Computed values

Within LDA, vacancy-ordered double perovskite rubidium hexachloroplatinate(IV) is found to have a V/N of 24.1 Å³/atom. In the lab, it shows a volume of 26.81 Å³/atom (diffraction).
hexagonal diamond Si (space group P63/mmc) was studied in PBEsol, where its V/N equals 20.1 Å³/atom. As measured, Si (Fd-3m) has a volume of 20.02 Å³/atom (diffraction).
rock-salt ZrN (space group Fm-3m) (-0.75% biaxial strain in the (001) plane) was studied in PBEsol, where its V/N equals 11.6 Å³/atom. Measurements on unstrained ZrN (Fm-3m) find a volume of 11.99 Å³/atom (diffraction).
HfSiC2 (space group P3m1) (+1% uniaxial strain along [1-100]) was studied in PBEsol, where its V/N equals 13.1 Å³/atom.
Within PBE, α-germanium monotelluride (biaxial ε_∥ = +2%, (0001) plane) is found to have a V/N of 29.0 Å³/atom. When unstrained GeTe (Fm-3m) is measured, the volume is 27.27 Å³/atom (diffraction).
KSnP (space group P63/mmc) was studied in PET-OMAD-S (machine-learned potential), where its V/N equals 30.5 Å³/atom.
Within PET-OMat-S (machine-learned potential), zinc-blende aluminium phosphide (space group F-43m) (uniaxial [001] strain of +2.4%) is found to have a V/N of 21.1 Å³/atom.
SnSi3 (space group P-4m2) (-0.75% biaxial strain in the (001) plane) was studied in PBE, where its V/N equals 23.7 Å³/atom.
Within PET-OMAD-S (machine-learned potential), α-elemental tin (space group Fd-3m) (biaxial ε_∥ = +3%, (001) plane) is found to have a V/N of 35.6 Å³/atom. Experiment gives unstrained Sn (Fd-3m) a volume of 34.19 Å³/atom (diffraction).
Within Stillinger-Weber (force field), tetragonal ordered Cd0.5Zn0.5S (space group P-4m2) is found to have a V/N of 22.2 Å³/atom.
Within PET-OMAD-S (machine-learned potential), NiAs-type palladium monotelluride is found to have a V/N of 21.1 Å³/atom. Experiment gives it a volume of 21.17 Å³/atom (diffraction).
Within LDA, 3R-copper(I) aluminate (biaxial ε_∥ = -1%, (0001) plane) is found to have a V/N of 9.4 Å³/atom. In experiments on unstrained CuAlO2 (R-3m), the volume is 10.04 Å³/atom (diffraction).
2H-CuInO2 (space group P63/mmc) was studied in PET-OMat-S (machine-learned potential), where its V/N equals 14.2 Å³/atom. Experimentally, CuInO2 (R-3m) has a volume of 13.60 Å³/atom (diffraction).
Within PBEsol, tetragonal HfSnO4 (space group I41/amd) is found to have a V/N of 12.8 Å³/atom.
Within PBEsol, B1 hafnium mononitride (pressure: 3 GPa) is found to have a V/N of 11.2 Å³/atom. In the lab, HfN (Fm-3m) at ambient pressure shows a volume of 11.53 Å³/atom (diffraction).
cubic HfOS (hafnium oxysulfide) (space group P213) was studied in PET-OMAD-S (machine-learned potential), where its V/N equals 14.9 Å³/atom.
Within revPBE, rhombohedral Ag2Au (space group R-3m) is found to have a V/N of 18.5 Å³/atom.
CdCl2 (space group R-3m) (at 3 GPa) was studied in PET-MAD-S 1.6+D3(BJ) (machine-learned potential), where its V/N equals 22.6 Å³/atom. In experiments on CdCl2 (R-3m) at ambient pressure, the volume is 24.94 Å³/atom (diffraction).
Within PBE+D3(BJ), cubic K (potassium metal) (space group Im-3m) (biaxial ε_∥ = -0.8%, (110) plane) is found to have a V/N of 68.1 Å³/atom. Experiment gives unstrained K (Im-3m) a volume of 72.23 Å³/atom (78 K, diffraction).
rock-salt CaS (space group Fm-3m) (+1.6% biaxial strain in the (111) plane) was studied in LDA, where its V/N equals 22.0 Å³/atom. Experiment gives unstrained CaS (Fm-3m) a volume of 23.03 Å³/atom (diffraction).
B2 ZrRu (space group Pm-3m) (biaxial ε_∥ = -1.5%, (001) plane) was studied in PBE, where its V/N equals 17.2 Å³/atom. Experiment gives unstrained ZrRu (Pm-3m) a volume of 17.16 Å³/atom (diffraction).
Pt (platinum) (biaxial ε_∥ = -1.2%, (001) plane) was studied in r2SCAN, where its V/N equals 15.2 Å³/atom. Measurements on unstrained Pt (Fm-3m) find a volume of 15.08 Å³/atom (diffraction).
delta-TiH2 (space group Fm-3m) (+1% biaxial strain in the (001) plane) was studied in r2SCAN, where its V/N equals 7.1 Å³/atom. Experiment gives unstrained TiH2 (Fm-3m) a volume of 7.25 Å³/atom (diffraction).
Within PBEsol, cubic YP (yttrium monophosphide) (space group Fm-3m) is found to have a V/N of 22.0 Å³/atom. Measurements on it find a volume of 22.57 Å³/atom (diffraction).
orthorhombic TiGeO4 (space group Cmmm) was studied in rigid-ion Morse (force field), where its V/N equals 9.9 Å³/atom.
Within PBEsol, NaLi2Sb (space group Fm-3m) (at 7.5 GPa) is found to have a V/N of 16.4 Å³/atom.
wurtzite magnesium selenide was studied in PBE+D3(BJ), where its V/N equals 26.4 Å³/atom.
Within PBEsol, T2-MgAl2C2 (space group P-3m1) (+2% uniaxial strain along [11-20]) is found to have a V/N of 11.5 Å³/atom. As measured, unstrained MgAl2C2 (P-3m1) has a volume of 11.49 Å³/atom (298 K, diffraction).
Within r2SCAN, cubic NaSbF6 (sodium hexafluoroantimonate(V)) (space group Fm-3m) (uniaxial [111] strain of +1.5%) is found to have a V/N of 17.7 Å³/atom. Experimentally, unstrained NaSbF6 (Fm-3m) has a volume of 17.13 Å³/atom (diffraction).
rhombohedral ZnGeN2 (zinc germanium dinitride) (space group R-3m) (biaxial ε_∥ = +2.4%, (0001) plane) was studied in RPBE, where its V/N equals 10.5 Å³/atom. As measured, unstrained ZnGeN2 (Pna21) has a volume of 11.40 Å³/atom (diffraction).
cubic Tl3TaSe4 (thallium tantalum selenide) (space group I-43m) was studied in MACE-MPA-0 (machine-learned potential), where its V/N equals 31.2 Å³/atom.
tetragonal Al3BN2P2 (space group P-4m2) was studied in r2SCAN, where its V/N equals 12.8 Å³/atom.